crystal, space group, case, functional, remark, average volume per atom [Å³ per atom], lab value
Ge₃S₅Se, Cm, (001)-plane biaxial strain: +2%, rVV10, -, 21, -
Bi₂CaO₆, P-31m, -, MACE-MPA-0 (machine-learned potential), -, 15, -
MAX-phase GaMo₂C, -, -, r2SCAN meta-GGA, -, 13, -
AlPtZr, P6₃/mmc, -, r2SCAN meta-GGA, -, 17, -
Cd₅MgS₂Te₄, P3m1, under 6 GPa, DFT (PBEsol), -, 28, -
Ti3Sn, Cmcm, -, r2SCAN meta-GGA, -, 18, -
Ru₄La₂Si₃GeN₂, Amm2, -, PET-OMat-S (machine-learned potential), -, 17, -
Hg₄BeTe₅, I-4, -, HSE06 hybrid DFT, -, 32, -
Al₄CuCo, R-3m, -, EAM (force field), -, 17, -
Ga₃In₂BAs₆, Pmm2, -, PBE0+SOC, -, 23, -
Al₂Mg₂S₂Se₃, P-3m1, -, PET-OMAD-S+D3(BJ) (machine-learned potential), -, 21, -
platinum digermanide, Pnnm, -, r2SCAN meta-GGA, -, 18, volume 17.39 Å³/atom (diffraction)
Hg₃STe₂, Imm2, -, r2SCAN+rVV10, -, 31, -
Al₆Cu₂RhPt₃, I4mm, -, r2SCAN meta-GGA, -, 14, -
GaRuCa₂N, P4/mmm, -, DFT (PBEsol), -, 18, -
Zn₄S₃Te, R3m, under uniaxial strain of -1.5% in the [0001] direction, PET-OMAD-S (machine-learned potential), -, 21, -
Cd₂Si₂PAs₃, C2, -, DFT-LDA, -, 22, -
GaAlY₆N₂, Fm-3m, -, HISS, -, 21, -
TiCu5, Cmmm, -, EAM (force field), doubtful: it relaxed to a cell whose proportions differ from the given one's by over 8%, 13, -
stannous oxide, Pmn2₁, -, r2SCAN+rVV10, -, 19, "SnO (P4/nmm): volume 18.13 Å³/atom (296 K, diffraction)"
PbCdSe2, R3m, -, DFT (PBEsol), -, 33, -
ScRhCuZn, F-43m, -, LAK, -, 16, -
strontium orthogermanate, Fddd, -, r2SCAN meta-GGA, -, 16, -
RhYLiP, F-43m, -, DFT (PBEsol), -, 15, -
CoRh₄, C2/m, -, PET-OMat-S (machine-learned potential), -, 14, -
ZrIn₂F₆, C2/m, under uniaxial strain of -1% in the [100] direction, r2SCAN+SOC, -, 19, -
CdMg₃SSeTe₂, Cm, under 3 GPa, DFT-LDA, -, 27, -
Mg₂GeSe₄, Fd-3m, under 1.5 GPa, HSE06 hybrid DFT, -, 22, -
MgCd4S5, R3m, -, DFT (PBEsol), -, 24, -
La₂KF₇, Cmmm, -, PET-MAD-S 1.6 (machine-learned potential), -, 20, -
InAuMg₄, I422, -, HSE06 hybrid DFT, -, 22, -
YBiSbInO6, R3, at 2 GPa, PET-OMat-S (machine-learned potential), -, 15, -